With DFT-HSE06, we obtain for BaZnOS in P3m1 a volume per atom of 21.5 Å^3/atom. When BaZnOS (Cmcm) is measured, the volume is 19.47 Å³/atom (240 K, diffraction).
With DFT-r2SCAN, we obtain for NiO in R-3m (-2.25% uniaxial strain along [11-20]) a volume per atom of 8.9 Å^3/atom. In experiments on unstrained NiO (Fm-3m), the volume is 9.12 Å³/atom (diffraction).
Calculations on orthorhombic Sc2GaN3 in Cmcm with HISS+SOC yield a volume per atom of 10.6 Å^3/atom.
Calculations on monoclinic CaPN in P2_1/m with DFT (LDA) yield a volume per atom of 15.9 Å^3/atom.
With DFT-r2SCAN, we obtain for Nb6Pt3CuNi2 in C2/m (at 20 GPa) a volume per atom of 14.1 Å^3/atom.
With HSE12s, we obtain for hexagonal Ti3Cu4Sn2 in P-62m a volume per atom of 16.0 Å^3/atom.
With HISS, we obtain for tetragonal LiZn2GaO4 in I-42m a volume per atom of 11.2 Å^3/atom.
With DFT-PBEsol, we obtain for rock-salt YP in Fm-3m a volume per atom of 22.0 Å^3/atom. Measurements on it find a volume of 22.57 Å³/atom (diffraction).
With PBEsol+D3(BJ), we obtain for tetragonal CaLa2Zn in P4/mmm (-0.8% equibiaxial strain in (100)) a volume per atom of 28.5 Å^3/atom.
With DFT-HSE06, we obtain for monoclinic BaSrAu4Ag2Zn4 in C2/m a volume per atom of 21.9 Å^3/atom.
Calculations on orthorhombic La2Zn2Al4SiGe in Amm2 with DFT-HSE06 yield a volume per atom of 19.8 Å^3/atom.
With r2SCAN+rVV10, we obtain for YAu2Zn3 in P6/mmm a volume per atom of 17.6 Å^3/atom.